Computed values

At the DFT-PBE level, HfTi$_3$O$_8$ (space group C2/m, no. 12) (+1.2% biaxial strain in the (001) plane) shows a mean atomic volume of 11.3 Å³ per atom. At the DFT-PBEsol level, zinc blende MoN shows a mean atomic volume of 12.2 Å³ per atom. As measured, MoN (P63mc) has a volume of 10.01 Å³/atom (diffraction). According to PBE+D3(BJ), MgSn3O4 (space group Cm) (-1.2% uniaxial strain along [001]) has a lowest optical-branch frequency at the BZ center (negative for an imaginary mode) of 32.67 cm⁻¹. At the DFT-PBEsol level, BeAl (space group P$\bar{6}$m2, no. 187) (at 4 GPa) shows a density of states N(E) averaged over approximately E$_F$ ± 0.2 eV of 0.385 states/eV per atom and an average electron speed at the Fermi level of 11.48 10⁵ m/s. According to rev-vdW-DF2, MgCdSn$_2$O$_4$ (space group P4mm, no. 99) has a mean atomic volume of 15.4 Å³ per atom. According to DFT-PBE, Sc2In2YAlN6 (space group Cm) has a CBM effective mass of 0.31 m_e. At the PET-OMat-S (machine-learned potential) level, KHg4As3 (space group P4/mmm) (remark: doubtful: it relaxed to a cell whose proportions differ from the given one's by over 8%; without LO-TO splitting) shows a highest-frequency Γ mode without LO–TO splitting of 173 cm⁻¹. At the DFT-PBE level, LuAl$_3$O$_6$ (space group R3, no. 146) shows a mean atomic volume of 9.8 Å³ per atom.